1. vanadium aluminum carbide (space group R-3m): DFT (PBEsol) formation energy -0.49 eV/atom [lab value: V2AlC (P63/mmc): formation enthalpy = -188.3 kJ/mol (298 K, from measured equilibrium temperature)]
2. Ta3Ir5 (space group Amm2): MS-PBEl formation energy -0.60 eV/atom
3. InC3O6H3 (space group R3m): DFT (r2SCAN) formation energy -1.05 eV/atom
4. Ag7Cu (space group Fm-3m): DFT (PBEsol) formation energy 0.05 eV/atom
5. Al4GaP3Se3 (space group Pmm2): hybrid DFT (HSE06) formation energy -0.80 eV/atom
6. Pb2ZnSnTe4 (space group R-3m): DFT (r2SCAN) formation energy -0.35 eV/atom
7. CaO3 (space group Aea2): optB88-vdW formation energy -1.78 eV/atom
8. Rb6Au4BrCl (space group I4/mmm): PBEsol+D3 formation energy -0.72 eV/atom
9. V3P (space group Pm-3n): SevenNet-0 (machine-learned potential) formation energy -0.63 eV/atom
10. RhAl3 (space group Pm-3n): DFT-LDA formation energy -0.60 eV/atom
11. aluminum niobate (space group Cmmm): r²SCAN+D3(BJ) formation energy -3.04 eV/atom
12. Na3BiSb2Te6 (space group C2/m): DFT (r2SCAN) formation energy -0.57 eV/atom
13. MgCdS2 (space group I41/amd): DFT (r2SCAN) formation energy -1.20 eV/atom
14. Li2BaAsP (space group I4mm): SOGGA formation energy -0.84 eV/atom
15. Li2RaSiS4 (space group I-42m): optB86b-vdW formation energy -1.51 eV/atom
16. TiMoPt6 (space group P4/mmm): DFT (r2SCAN) formation energy -0.51 eV/atom